Calculated properties

Within LDA, Rb2AgBr7 (I4/mmm) (remark: doubtful: it includes the strain energy of another functional's geometry) is found to have a formation energy of -1.05 eV per atom. Within r2SCAN, Ag2HgSiS3Se (#8) is found to have a formation energy of -0.39 eV per atom. Within PBEsol, In3GaAs2Sb2 (#156) is found to have a formation energy of -0.09 eV per atom. TaPt6Ga (Amm2) was studied in r2SCAN, where its formation energy equals -0.63 eV per atom. VMo2TaS8 (vanadium molybdenum tantalum sulfide) (#156) was studied in HSE06 (remark: doubtful: it includes the strain energy of another functional's geometry), where its formation energy equals -0.99 eV per atom. Li2CdSiSe2Te2 (#42) was studied in HSE06, where its formation energy equals -0.78 eV per atom. 1T-tantalum disulfide was studied in r2SCAN+rVV10, where its formation energy equals -1.26 eV per atom. Experiment gives TaS2 (P63/mmc) a formation enthalpy of -354 kJ/mol (powder, Kubaschewski's thermochemical tables). Within r2SCAN, Cu2SnP2 (copper tin phosphide) (#122) is found to have a formation energy of 0.02 eV per atom.